First-principles data

In₂GaAlO₆ (space group P1, #1), neutral point defect V_O (next to 2 Al and 1 In), periodic cell with 30 atoms by HSE06@PBE => calculated widest gap near the Fermi level 2.091 eV, calculated gap between filled and empty levels 2.091 eV
TiV₅Sn₂ (space group P4̄m2, #115), point defect Hf_Ti, substitution level 1/4 by r²SCAN+SOC => density of states within about 0.4 eV of the Fermi level 1.244 states/eV per atom
Sr₂NiCu₃Si₂ (space group P3m1, #156), (112̄0) face, t_film = 10.2 Å by r²SCAN+rVV10 => surface energy 1.29 J/m²
PtPd6Cu (space group P4/mmm), neutral Cu vacancy, 32-atom cell, from the pure elements by PBEsol => formation energy 1.65 eV
Ca₂Pd₃Sb₂ (space group C2/m, #12) by r2SCAN => lattice constant a 10.90 Å, lattice constant b 4.346 Å, lattice constant c 6.980 Å, density 7.012 g/cm³, mean distance to the nearest neighbour 2.820 Å, β of the conventional cell 112.9 °
Na₂RaAs₂ (space group I4/mmm, #139), point defect Sn_As, substitution level 1/18 by PET-MAD-S 1.6 (machine-learned potential) => substitution energy 1.36 eV
Y₄InSe₃ (space group I4/mmm, #139) by PET-OMat-S (machine-learned potential) (remark: without LO-TO splitting) => highest zone-center phonon 196 cm⁻¹
WPt₅ (space group Cmmm, #65), (010) face, t_film = 17.6 Å by HSE06 (remark: doubtful: it includes the strain energy of another functional's geometry) => surface energy 1.75 J/m²
Hf₂TaSnS₈ (space group P3m1, #156), point defect Sb_Hf (site 2 of 2), substitution level 1/8 by PET-OMAD-S (machine-learned potential) (remark: doubtful: it includes the strain energy of another functional's geometry) => substitution energy 4.57 eV
SrCa₂Au (space group P4/mmm, #123), point defect Ni_Au, substitution level 1/8 by r²SCAN+rVV10+SOC => density of states within about 0.4 eV of the Fermi level 0.824 states/eV per atom
Zr8C5N3 (space group R-3m) by r2SCAN => density of states within about 0.4 eV of the Fermi level 0.226 states/eV per atom
K₂BC₃N₃ (space group Fdd2, #43), point defect Se_N (4-fold site), substitution level 1/12 by HSE06 => lattice constant a 11.03 Å, lattice constant b 13.64 Å, lattice constant c 9.186 Å, mean distance from the doped site to its nearest neighbour 1.766 Å, change in volume per atom 4.833 %
WCo₅ (space group P6̄2m, #189), vanadium substitutional on tungsten, substitution level 1/6 by PBEsol (remark: doubtful) => substitution energy -0.41 eV
L12 PtNi₃ by PBEsol+SOC => magnetic moment 0.55 μB per atom; vs measured: saturation moment per atom = 0.415 μB (Cu3Au type, 0 K, ordered state)
Zn₃In₂Se₆ (space group P3m1, #156), neutral point defect V_Se (next to 3 In and 1 Zn), periodic cell with 33 atoms by SCAN+rVV10 => calculated widest gap near the Fermi level 0.555 eV, calculated gap between filled and empty levels 0.555 eV
NaCl-type AgF, (001) face, t_film = 12.2 Å by PBEsol => mean distance to the nearest neighbour 2.435 Å, distance between the film's outermost nuclei 9.998 Å, shortest distance between two atoms 2.408 Å
BaWFeP₂ (space group I4̄m2, #119), (100) face, t_film = 3.8 Å by LDA (remark: doubtful: it includes the strain energy of another functional's geometry) => surface energy 1.57 J/m²
Cd₄ZnS₄Te (space group R3m, #160), (112̄0) face, t_film = 6.2 Å by r²SCAN+D3(BJ) => calculated smallest direct gap 2.076 eV
Sr4CrFeO6 (space group C2/m) by r2SCAN (remark: not the ground state; doubtful: the run may have ended in a false, metastable or unconverged electronic or spin state) => hole mass (harmonic mean over directions) 2.052 m_e, largest spin moment on one atom 3.420 μB
Ti₂SiMoC₄ (space group P3m1, #156), neutral point defect V_Mo (site 1 of 2), 48-atom supercell, referenced to the pure elements by r2SCAN => formation energy 2.22 eV
YAu2Ga2 (space group P4/nmm), (100) surface, 8.5 Å film by PBEsol (remark: doubtful: the cells may differ in a second way, such as a distortion that only some of them made, so their differences needn't come from the stated change) => surface energy 1.15 J/m²
CoC₄N₆ (space group P4₂/mnm, #136) by HSEsol => largest spin moment on one atom 2.688 μB, median energy of the optical transitions 10.32 eV; vs measured: CoC4N6 (Pnnm): ordered moment = 2.67 μB (for Co, neutron powder diffraction)
Sb2AsS2 (space group C2/m), sheet, 2 layers by SCAN+rVV10 => electron affinity 3.72 eV
Cs₂AcBiTe₄ (space group P2/m, #10) by revPBE0 => calculated band gap 2.74 eV